| formula | symmetry | case | theory | remark | workfunction [eV] | experiment |
|---|---|---|---|---|---|---|
| bcc W | - | (111) slab, slab thickness = 16.4 Å | GGA-PBEsol | - | 4.3 | work function = 4.47 eV (bcc, single crystal, (111) face, field emission retarding potential) |
| MnP-type NiSi | #62 | (100) slab, slab thickness = 5.1 Å | GGA-PBE | - | 4.7 | NiSi (Pnma): work function = 4.84 eV (approximate value) |
| PtNi₂ | - | (001)-oriented film, parent-cubic {110} orientation, thickness of about 12 Å, with replacement of the outermost nickel by ruthenium | GGA-PBEsol | - | 4.8 | - |
| Ru2PtNi2Al5 | P4/mmm | (110) surface, 8.5 Å film | GGA-PBEsol | - | 4.8 | - |
| tetragonal CuO | #131 | (101) slab, slab thickness = 5.0 Å | GGA-PBEsol | - | 5.6 | CuO (C2/c): work function = 5.34 eV (photoemission) |
| monoclinic GaNbS₂Se₂ | #6 | atomically thin sheet, 2 ML | PBE+D3(BJ) | doubtful | 5.4 | - |
| rhombohedral CSi₃ | #160 | (112̄0) slab, slab thickness = 6.8 Å | r²SCAN | - | 4.9 | - |
| trigonal TiSSe | #156 | atomically thin sheet, 2 ML | GGA-PBEsol | doubtful | 5.5 | - |
| rock-salt AlAs | - | (110) slab, slab thickness = 13.0 Å | GGA-PBEsol | - | 4.7 | - |
| trigonal TaWN₂ | #156 | (112̄0) slab, slab thickness = 9.0 Å | GGA-PBEsol | - | 4.2 | - |
| monoclinic HfZrSi₂ | #14 | (100) slab, slab thickness = 12.2 Å | GGA-PBE | - | 4.4 | - |
| NaCl-type GdS | - | (110) slab, slab thickness = 9.8 Å | PBE+D4+U | not the ground state | 3.0 | - |
| Ni2MnGa | I4/mmm | (100) surface, 7.5 Å film | LDA | - | 4.8 | - |
| rock-salt TaC | Fm-3m | (001) surface, 11.1 Å film | GGA-PBE | - | 3.6 | work function = 4.3 eV ((001) face, experiment quoted from Aizawa) |
| Li3Ag | P63/mmc | (0001) surface, 11.6 Å film | WC | - | 3.0 | - |
| hexagonal WRh₃ | #194 | (0001) slab, slab thickness = 6.6 Å | GGA-PBEsol | - | 5.2 | - |
| fcc Cu | - | (110) slab, slab thickness = 3.9 Å | GGA-PBE | - | 4.4 | work function = 4.7 eV (fcc, (110) face) |
| orthorhombic WTe₂ | #31 | atomically thin sheet, 1-layer-thick film | PBE+D3(BJ) | - | 4.3 | WTe2 (Pmn21): work function = 4.9 eV ((001) face, laser ARPES) |
| BC₃₁ | - | atomically thin sheet | r²SCAN | - | 5.1 | - |
| orthorhombic LaTe₃ | #63 | atomically thin sheet, 2 ML | PBEsol+D3(BJ) | - | 5.1 | LaTe3 (Cmcm): work function = 4.7 eV (film, 20 nm, (010) face, Kelvin probe force microscopy immediately after exfoliation) |
| B2 ScRu | #221 | (110) slab, slab thickness = 11.2 Å | GGA-PBEsol | - | 4.1 | - |
| ZnSb2 | Pa-3 | (001) surface, 6.6 Å film | optB88-vdW | - | 4.8 | - |
| orthorhombic HfVSi₄ | #38 | (010) slab, slab thickness = 5.4 Å | vdW-DF-C09 | - | 4.4 | - |
| orthorhombic LaMnSi₂ | #63 | (001) slab, slab thickness = 10.0 Å | LDA | - | 3.9 | - |
| cubic Ag | #225 | (001) slab, slab thickness = 8.2 Å | revPBE | - | 3.9 | work function = 4.64 eV (fcc, single crystal, (001) face) |
| Ag₃Sn | - | (100)-oriented film, about 7 Å thick, with gold in place of the outermost silver | SCAN | - | 4.8 | - |
| SnP3 | R-3m | (10-11) surface, 5.4 Å film | GGA-PBEsol | - | 4.1 | - |
| theta-TaN | - | (112̄0) slab, slab thickness = 10.2 Å | r²SCAN | - | 4.6 | TaN (phase not stated): work function = 4.3 eV (film, approximate, gate metal) |
| L12 PdAu₃ | #221 | (111) slab, slab thickness = 9.5 Å | GGA-PBEsol | - | 5.4 | - |
| trigonal In₂BPSb₂ | #156 | (112̄0) slab, slab thickness = 6.3 Å | r²SCAN+SOC | - | 4.2 | - |
| trigonal Au₂Ag | #164 | (112̄0) slab, slab thickness = 5.8 Å | GGA-PBEsol | - | 4.8 | - |
| cubic Li₂AgAl | #216 | (110) slab, slab thickness = 6.6 Å | GGA-PBEsol | - | 3.8 | - |